DFT (PBEsol) predicts that the (11-20) KMgNiO₆I surface (P312) (10.4 Å thick film) (remark: doubtful) has a maximum atom-resolved spin moment of 0.706 Bohr magnetons.

r2SCAN+rVV10 gives CrVO₃ (R3c) (remark: not the ground state) a maximum atom-resolved spin moment of 2.958 Bohr magnetons.

PBE+rVV10L+U gives SrCrO₂ (P4/mmm) a maximum atom-resolved spin moment of 3.543 Bohr magnetons.

DFT (PBEsol) gives a two-dimensional crystal of MnBi₂Te₄ a maximum atom-resolved spin moment of 4.050 Bohr magnetons.

DFT (r2SCAN) predicts that the (001) HfVO₄ surface (P2₁/c) (5.1 Å thick film) has a maximum atom-resolved spin moment of 0.688 Bohr magnetons.

LAK gives CdCr₂S₄ (I4₁/amd) a maximum atom-resolved spin moment of 3.064 Bohr magnetons. As measured, CdCr2S4 (normal cubic spinel, Fd-3m) has an ordered moment of 3 μB (single crystal, for Cr, 2 K, SQUID magnetometry).

DFT-LDA predicts that Ag substituting for Cd in CsCdBr3 (P63/mmc) (1 in 6) has a maximum atom-resolved spin moment of 0.250 Bohr magnetons.

DFT (PBE) predicts that the (010) surface of Cd2MnS3 (Imm2) (18.1 Å film) has a maximum atom-resolved spin moment of 4.650 Bohr magnetons.

rVV10 predicts that MnCl₂ (C2/m) has a maximum atom-resolved spin moment of 4.340 Bohr magnetons.

DFT (PBEsol) predicts that a vanadium atom occupying a zirconium lattice site (8-fold site) in Zr₃GeO₈ (I-42m) (1 of 6 replaced) has a maximum atom-resolved spin moment of 1.021 Bohr magnetons.

hybrid DFT (HSE06) predicts that Bi₃Fe₃S₈ (R-3m) has a maximum atom-resolved spin moment of 3.742 Bohr magnetons.

r2SCAN+rVV10 predicts that the (11-20) Tl₂VCS surface (P-6m2) (5.1 Å thick film) (remark: doubtful) has a maximum atom-resolved spin moment of 1.233 Bohr magnetons.